DFT results

crystal & space group & system & method & remark & result & experiment \\
\hline
Cu2CdSnSe2S2 & Fmm2 & - & MACE-MPA-0 (machine-learned potential) & - & volume 23 Å³/atom & - \\
Pb7Sn3 & #12 & - & HSE06 & - & formation energy 0.1 eV/atom & - \\
Cd2Ge2As3P & C2 & - & HSE06 & - & formation energy -0.2 eV/atom & - \\
InBPAs & #25 & - & rVV10 & - & volume 20 Å³/atom & - \\
ScNi2Al & #194 & - & MACE-MPA-0 (machine-learned potential) & - & lowest optical phonon at the zone centre (negative if imaginary) 97.27 cm⁻¹ & - \\
HfZrMoN3 & #186 & - & PBEsol+DMFT & - & largest lasting moment of a d shell in the paramagnet 0.184 μB; largest instantaneous moment of a d shell 1.685 μB; mass enhancement of the quasiparticles 1.086 & - \\
MoCoRh5Pb & #47 & - & HSE06 & - & volume 14 Å³/atom & - \\
CdSiN2 & #122 & at 15 GPa & mBEEF & - & computed smallest direct gap 3.198 eV & - \\
ordered Cs0.5K0.5HI2 & #97 & at 1 GPa & CHGNet 0.3.0 (machine-learned potential) & without LO-TO splitting & highest zone-center phonon frequency 336 cm-1 & - \\
aluminum monophosphide & #136 & - & HISS & - & computed band gap 2.9 eV & AlP (F-43m): band gap 2.5 eV \\
MgIrAgAl & #216 & on the lattice of MgIrRhAl & r2SCAN & - & density of states within about 0.2 eV of the Fermi level 0.303 states/eV per atom; mean Fermi velocity 9.513 10⁵ m/s; Drude plasma energy (mean over directions) 7.597 eV; resistivity times mean free path, ρλ (mean over directions) 9.038 10⁻¹⁶ Ω m² & - \\
CoB & Cmcm & - & r2SCAN & - & electron-phonon coupling constant λ 0.183; electrons' mean free path at 300 K 10.91 nm & - \\